Calculated properties

BeCdZn2S4 (#8)
functional: r2SCAN
heat of formation: -0.96 eV atom⁻¹

Sc2PdCuAl4 (#38)
functional: r2SCAN
calculated density: 4.558 g/cm³
average nearest-neighbor distance ⟨d_NN⟩: 2.552 angstrom
a: 6.647 angstrom
lattice parameter b: 4.150 angstrom
lattice constant c: 9.717 angstrom
mean distance between the scandium site and the 17 closest atoms: 3.169 angstrom

Ta2NbCN2 (Pm)
functional: r²SCAN+SOC
mean atomic volume: 11.7 Å^3/atom

WRh3 (#194)
functional: r2SCAN
heat of formation: -0.28 eV atom⁻¹

FeAs2 (#58), at 2 GPa
functional: HSEsol
remark: doubtful: the k-points may have missed a band edge, or a crossing of bands
computed electronic band gap: 1.21 eV
measured: FeAs2 (marcasite/loellingite type, Pnnm) at ambient pressure: band gap = 0.2 eV (300 to 550 K, thermal gap, from slope Eg/2kT, resistivity vs temperature)

monoclinic ZrO2 (#14)
functional: PET-OMAD-S (machine-learned potential)
directionally averaged lattice thermal conductivity κ_L at room temperature: 9.063 W/m-K
isotopically pure lattice thermal conductivity κ_pure at room temperature, averaged over x, y and z: 9.152 W/m-K
measured: thermal conductivity = 7.1 W/(m K) (monoclinic, ceramic, 298 K, undoped)

SrZn2Ga (#166)
functional: PET-OMAD-S (machine-learned potential)
mean atomic volume: 22.0 Å^3/atom

Ge9C (#160), -0.8% uniaxial strain along [0001]
functional: PET-OMAD-S (machine-learned potential)
mean atomic volume: 20.4 Å^3/atom

Ga4B2N4AsP (#8)
functional: PET-OMat-S (machine-learned potential)
heat of formation: -0.34 eV atom⁻¹

Ba3In2O6 (#139), +2% biaxial strain in the (110) plane, other dimensions held
functional: r²SCAN+D3(BJ)-ATM
computed electronic band gap: 1.26 eV
measured: unstrained Ba3In2O6 (tetragonal, I4/mmm): band gap = 2.8 eV (powder)

Pd3PtAg2S6 (#164)
functional: MACE-MPA-0 (machine-learned potential)
elastic stiffness constant C11: 94.25 GPa
elastic stiffness constant C12: 44.14 GPa
elastic stiffness constant C13: 33.76 GPa
elastic stiffness constant C33: 55.22 GPa
elastic stiffness constant C44: -5.07 GPa
frequency of the highest optical mode at Γ in the computed cell: 328.8 1/cm

Cd2Sc3InO8 (R-3m), -2.4% biaxial strain in the (0001) plane
functional: PBEsol
mean atomic volume: 12.7 Å^3/atom

CsEuS2 (#194)
functional: r2SCAN
heat of formation: -1.86 eV atom⁻¹

CdZnIn4O8 (#160), +1.6% biaxial strain in the (0001) plane
functional: r2SCAN
remark: without LO-TO splitting
highest Γ-point phonon frequency: 617 1/cm

Ca3La3AsP2S3 (#8)
functional: HISS
polycrystalline longitudinal sound velocity: 5.402 km s⁻¹
polycrystalline transverse sound velocity: 3.191 km s⁻¹
Debye temperature from elastic constants: 354.4 K

FrCs3I4 (#65), on the lattice of FrCs3Br4
functional: HSEsol
remark: without LO-TO splitting
highest Γ-point phonon frequency: 99 1/cm